DFT results

Task: estimate the HSE06 hybrid DFT result for a freestanding sheet of NiO$_2$ (-1.5% in-plane biaxial strain).
Answer: theoretical widest gap in the density of states around E$_F$ 3.231 eV and theoretical HOMO-LUMO gap 3.231 eV

Task: estimate the r2SCANh result for Cs$_2$I$_6$Pt (space group Fm$\bar{3}$m, No. 225).
Answer: theoretical widest gap in the density of states around E$_F$ 1.138 eV and theoretical HOMO-LUMO gap 1.138 eV
When it is measured, the band gap is 1.3 eV (powder, experimental gap).

Task: estimate the HSE06@PBE result for Sb substituting for Te (site 1 of 2) in Mg2Cd2SeTe3 (space group C2) (5.56% Sb).
Answer: theoretical widest gap in the density of states around E$_F$ 1.156 eV, theoretical HOMO-LUMO gap 0.695 eV, total spin moment per cell 1 μ_B and max. atomic spin moment m$_s$ 0.192 μ_B

Q: What does HSE06@PBE give for tetragonal FLaO (space group P4/nmm, No. 129)?
A: The theoretical widest gap in the density of states around E$_F$ is 6.945 eV and the theoretical HOMO-LUMO gap is 6.945 eV.

Q: What does HSE06 hybrid DFT give for Mg3SeTe2 (space group P63mc)?
A: The theoretical widest gap in the density of states around E$_F$ is 2.702 eV and the theoretical HOMO-LUMO gap is 2.702 eV.

Task: estimate the r2SCAN+D3(BJ) result for CsLiO$_4$S (space group P6$_3$, No. 173).
Answer: theoretical widest gap in the density of states around E$_F$ 6.054 eV and theoretical HOMO-LUMO gap 6.054 eV

Task: estimate the DFT-LDA result for a neutral S vacancy (site 2 of 5) in Sn3S5Se (space group P3m1) (36-atom cell).
Answer: theoretical widest gap in the density of states around E$_F$ 0.471 eV and theoretical HOMO-LUMO gap 0.471 eV

Q: What does DFT (PBEsol) give for the In$_{\mathrm{Zn}}$ defect in zinc-blende SZn (sublattice concentration 1/16)?
A: The theoretical widest gap in the density of states around E$_F$ is 1.645 eV and the theoretical HOMO-LUMO gap is 0.000 eV.
Measurements on undoped SZn (zincblende, F-43m) find a band gap of 3.8 eV (direct).

Q: What does DFT (PBEsol) give for the Va$_{\mathrm{O}}^{×}$ defect in HfMgO$_3$ (space group R3c, No. 161) (calculated in a cell of 40 atoms)?
A: The theoretical widest gap in the density of states around E$_F$ is 2.808 eV and the theoretical HOMO-LUMO gap is 1.748 eV.

Q: What does HSE06@PBE give for Ge substituting for Si in SiC7 (space group P-42m) (under -1% of biaxial strain in the (001) plane, 1 in 4)?
A: The theoretical widest gap in the density of states around E$_F$ is 3.514 eV and the theoretical HOMO-LUMO gap is 3.514 eV.

Task: estimate the DFT-LDA result for the Va$_{\mathrm{O}}^{×}$ defect (4-fold site) in La$_2$O$_3$ (space group C2/m, No. 12) (biaxial ε$_∥$ = -2.4% on (10$\bar{1}$0), 30 atoms/cell).
Answer: theoretical widest gap in the density of states around E$_F$ 3.068 eV and theoretical HOMO-LUMO gap 0.224 eV
When undoped La2O3 (hexagonal, P-3m1) is measured, the band gap is 5.8 eV.

Task: estimate the DFT (PBEsol) result for the Va$_{\mathrm{In}}^{×}$ defect in a sheet of ordered In$_{0.5}$Ga$_{0.5}$S (calculated in a cell of 36 atoms).
Answer: theoretical widest gap in the density of states around E$_F$ 1.482 eV and theoretical HOMO-LUMO gap 0.109 eV

Task: estimate the PBE0 result for the Va$_{\mathrm{S}}^{×}$ defect in ordered HgTe$_{0.25}$S$_{0.75}$ (space group P$\bar{4}$3m, No. 215) (calculated in a cell of 32 atoms).
Answer: theoretical widest gap in the density of states around E$_F$ 1.748 eV and theoretical HOMO-LUMO gap 1.748 eV

Task: estimate the r2SCAN+D3(BJ) result for the P$_{\mathrm{Se}}$ defect (site 2 of 2) in AlSe (space group P$\bar{6}$m2, No. 187) (sublattice concentration 1/16).
Answer: theoretical widest gap in the density of states around E$_F$ 1.034 eV and theoretical HOMO-LUMO gap 0.000 eV

Q: What does r2SCAN meta-GGA give for the Ga$_{\mathrm{Be}}$ defect in β-BeO (sublattice concentration 1/16)?
A: The theoretical widest gap in the density of states around E$_F$ is 5.001 eV and the theoretical HOMO-LUMO gap is 0.322 eV.
When undoped BeO (P63mc) is measured, the band gap is 10.59 eV (ground-state structure, not zinc-blende; at Γ).

Task: estimate the r2SCAN+rVV10 result for ordered WSe$_{0.25}$S$_{1.75}$ (space group Cm, No. 8).
Answer: theoretical widest gap in the density of states around E$_F$ 1.090 eV and theoretical HOMO-LUMO gap 1.090 eV

Q: What does r2SCAN+rVV10 give for the Va$_{\mathrm{Te}}^{×}$ defect (site 6 of 9) in BiSb$_5$Te$_9$ (space group P1, No. 1) (calculated in a cell of 30 atoms)?
A: The theoretical widest gap in the density of states around E$_F$ is 0.335 eV and the theoretical HOMO-LUMO gap is 0.335 eV.

Q: What does HSE03 give for AlO$_4$P (space group I$\bar{4}$, No. 82) (-1% biaxial strain in the (001) plane)?
A: The theoretical widest gap in the density of states around E$_F$ is 7.341 eV and the theoretical HOMO-LUMO gap is 7.341 eV.
Experiment gives unstrained AlO4P (phase not stated) an optical gap of 8.1 eV.

Q: What does HSE06@PBE give for Sb substituting for Pd in K2PdCl4 (space group P4/mmm) (1 in 4)?
A: The theoretical widest gap in the density of states around E$_F$ is 1.585 eV, the theoretical HOMO-LUMO gap is 1.533 eV, the total spin moment per cell is 1 μ_B and the max. atomic spin moment m$_s$ is 0.297 μ_B.
Experimentally, undoped K2PdCl4 (P4/mmm) has an optical gap of 1.83 eV (single crystal, 8 K, optical absorption).

Task: estimate the DFT-LDA result for Cl substituting for O (site 2 of 3) in BaSrZr2O6 (space group Imm2) (8.33% Cl).
Answer: theoretical widest gap in the density of states around E$_F$ 3.245 eV and theoretical HOMO-LUMO gap 0.000 eV

Task: estimate the PBE0@PBE result for the Al$_{\mathrm{Ga}}$ defect in spinel CdGa$_2$O$_4$ (space group Fd$\bar{3}$m, No. 227) (sublattice concentration 1/8).
Answer: theoretical widest gap in the density of states around E$_F$ 3.885 eV and theoretical HOMO-LUMO gap 3.885 eV
As measured, undoped CdGa2O4 (Fd-3m) has a band gap of 3.5 eV (powder, diffuse reflectance).

Task: estimate the revPBE result for the Va$_{\mathrm{Al}}^{×}$ defect in AlAsGa$_3$P$_3$ (space group R3m, No. 160) (calculated in a cell of 32 atoms) (remark: doubtful: the moment doesn't fit the electron count, so bands are partly filled on this k-mesh).
Answer: theoretical widest gap in the density of states around E$_F$ 0.988 eV and theoretical HOMO-LUMO gap 0.000 eV

Q: What does HSEsol give for scheelite-type CaO$_4$Se?
A: The theoretical widest gap in the density of states around E$_F$ is 5.698 eV and the theoretical HOMO-LUMO gap is 5.698 eV.

Q: What does PBE+D3(BJ) give for the Te$_{\mathrm{As}}$ defect in AsFSr$_2$ (space group P4/mmm, No. 123) (ε$_{biaxial}$ = -3%, strain plane (001) in the ordered-cell basis, doping level 1/8)?
A: The theoretical widest gap in the density of states around E$_F$ is 0.327 eV and the theoretical HOMO-LUMO gap is 0.000 eV.